Lattice constant a: theory against experiment

### HgCePd (P-62m)
| source | value | notes |
|---|---|---|
| experiment | 7.728 Å | - |
| DFT-PBEsol | 7.656 Å | calculated |

### Sr2Ti2As2OF2 (I4/mmm)
| source | value | notes |
|---|---|---|
| experiment | 4.049 Å | - |
| DFT-r2SCAN | 4.035 Å | calculated |
| DFT-PBEsol | 4.004 Å | calculated |

### hcp Sc (P63/mmc)
| source | value | notes |
|---|---|---|
| experiment | 3.309 Å | α, 298 K |
| experiment | 3.31 Å | hexagonal |
| experiment | 3.309 Å | hcp |
| experiment | 3.308 Å | alpha, hcp, 298 K |
| DFT-HSE06 | 3.294 Å | calculated |
| DFT (LDA) | 3.231 Å | calculated |
| DFT-PBE | 3.32 Å | calculated |
| PBE0 | 3.291 Å | calculated |
| DFT-PBEsol | 3.277 Å | calculated |

### MnFeNiGa (F-43m)
| source | value | notes |
|---|---|---|
| experiment | 5.799 Å | powder X-ray diffraction |
| DFT-PBEsol | 5.666 Å | calculated |
| DFT-r2SCAN | 5.718 Å | calculated |

### Rb2MnF5 (P4/mmm)
| source | value | notes |
|---|---|---|
| experiment | 6.1 Å | tetragonal |
| experiment | 6.103 Å | tetragonal, 298 K, X-ray diffraction |
| DFT-PBEsol | 5.994 Å | calculated |
| DFT-r2SCAN | 6.021 Å | calculated |

### Heusler Cu2CoSn
| source | value | notes |
|---|---|---|
| experiment | 5.98 Å | Cu2AlMn type (L21) |
| experiment | 5.982 Å | Heusler |
| DFT-r2SCAN | 6.022 Å | calculated |

### ThCr2Si2-type NdCo2P2
| source | value | notes |
|---|---|---|
| experiment | 3.893 Å | 2 K, neutron powder diffraction |
| experiment | 3.891 Å | 295 K, powder X-ray diffraction |
| DFT-PBEsol | 3.785 Å | calculated |

### Mo6SnSe8 (R-3)
| source | value | notes |
|---|---|---|
| experiment | 9.56 Å | rhombohedral, hexagonal axes |
| DFT-r2SCAN | 9.627 Å | calculated |

### TlBiS2 (R-3m)
| source | value | notes |
|---|---|---|
| experiment | 4.104 Å | 295 K, diffraction |
| experiment | 4.104 Å | X-ray diffraction |
| HSE06+D3 | 4.048 Å | calculated |
| PBE0 | 4.117 Å | calculated |
| DFT-HSE06 | 4.117 Å | calculated |
| BLYP | 4.259 Å | calculated |
| DFT-PBE | 4.156 Å | calculated |

### Rb2MnCl6 (Fm-3m)
| source | value | notes |
|---|---|---|
| experiment | 9.82 Å | powder |
| experiment | 9.838 Å | diffraction |
| DFT-r2SCAN | 9.904 Å | calculated |

### BaS3 (P-421m)
| source | value | notes |
|---|---|---|
| experiment | 6.871 Å | single crystal, X-ray diffraction |
| DFT-PBEsol | 6.793 Å | calculated |
| DFT-HSE06 | 6.9 Å | calculated |

### β-AgI (P63mc)
| source | value | notes |
|---|---|---|
| experiment | 4.59 Å | hP4 |
| experiment | 4.596 Å | iodargyrite, zincite type, 298 K, X-ray diffraction |
| experiment | 4.592 Å | β, wurtzite, 300 K |
| experiment | 4.58 Å | wurtzite, 298 K |
| optB86b-vdW | 4.615 Å | calculated |
| DFT-PBE | 4.685 Å | calculated |
| DFT-PBEsol | 4.559 Å | calculated |
| DFT (LDA) | 4.49 Å | calculated |
| PBE0 | 4.681 Å | calculated |

### C36 TiCo2
| source | value | notes |
|---|---|---|
| experiment | 4.72 Å | TiCo2(h), hexagonal |
| experiment | 4.724 Å | MgNi2 type (C36), Co-rich side, X-ray diffraction |
| DFT-PBEsol | 4.641 Å | calculated |

### CaGa2 (P6/mmm)
| source | value | notes |
|---|---|---|
| experiment | 4.323 Å | AlB2 type |
| DFT-PBEsol | 4.322 Å | calculated |

### Fe3Si (Fm-3m)
| source | value | notes |
|---|---|---|
| experiment | 5.653 Å | D0_3 |
| experiment | 5.651 Å | BiF3 type |
| experiment | 5.64 Å | - |
| r²SCAN+rVV10 | 5.605 Å | calculated |
| DFT-r2SCAN | 5.621 Å | calculated |
| DFT-PBE | 5.602 Å | calculated |
| DFT (LDA) | 5.469 Å | calculated |
| DFT-PBEsol | 5.531 Å | calculated |

### MoSi2-type Hf2Cu (I4/mmm)
| source | value | notes |
|---|---|---|
| experiment | 3.17 Å | MoSi2 type |
| experiment | 3.17 Å | X-ray powder diffraction |
| experiment | 3.164 Å | C11b |
| DFT (LDA) | 3.109 Å | calculated |
| PBE0 | 3.175 Å | calculated |
| DFT-HSE06 | 3.175 Å | calculated |
| DFT-PBEsol | 3.137 Å | calculated |
| SCAN | 3.132 Å | calculated |